K3OBr (P4/mbm) by HSE06 → calculated band gap 2.1 eV
(110)-oriented Pt<sub>3</sub>PdNi<sub>4</sub> surface (P4mm, tetragonal), 5.7 Å thick layer by HSE06 → calculated band gap 0.0 eV
(001)-oriented Sc<sub>2</sub>Te<sub>3</sub> surface (Fddd, orthorhombic), 18.2 Å thick layer by HISS → calculated band gap 1.3 eV
Bi₂SnMg (I4̄2d, #122) by rev-vdW-DF2 → calculated band gap 0.0 eV
MgY<sub>3</sub>Ir<sub>2</sub> (P4/mmm, tetragonal) by OFR2 → calculated band gap 0.0 eV
(11-20)-oriented Ca<sub>2</sub>AuO<sub>2</sub>Br surface (R-3m, rhombohedral), 5.7 Å thick layer by HSE06 → calculated band gap 3.3 eV
Cs2CaCd2S4 (C2/m), (010) surface, 6.3 Å film by MS1 (remark: doubtful: the cell's symmetry or starting geometry may have kept it from a lower structure) → calculated band gap 1.6 eV
LaSc2Ga4 (Immm), (001) surface, 8.8 Å film by vdW-DF-C09 → calculated band gap 0.0 eV
(101)-oriented CaWO<sub>4</sub> surface (I4<sub>1</sub>/a, tetragonal), 14.2 Å thick layer by HISS → calculated band gap 6.7 eV
RbTmO<sub>2</sub> (R-3m, rhombohedral) by HSE06 (remark: doubtful: the run may have ended in a false, metastable or unconverged electronic or spin state) → calculated band gap 0.0 eV
ZnCd3Ga2N2O4 (P1) by r2SCAN → calculated band gap 0.7 eV
(100)-oriented Ni<sub>3</sub>Cu surface (Imm2, orthorhombic), 3.7 Å thick layer by HSE06 → calculated band gap 0.0 eV
V5GaAl2 (I4/mmm), (100) surface, 7.3 Å film by LDA → calculated band gap 0.0 eV
LaSO (Cmce, orthorhombic) by HSE06@PBE → calculated band gap 2.6 eV [observed: band gap 2.56 eV (powder, diffuse reflectance)]
(101)-oriented Sc<sub>4</sub>ZrN<sub>4</sub> surface (I4/m, tetragonal), 11.4 Å thick layer by r2SCAN → calculated band gap 0.0 eV
Ca2RuH6 (Fm-3m) by HSE12s → calculated band gap 4.2 eV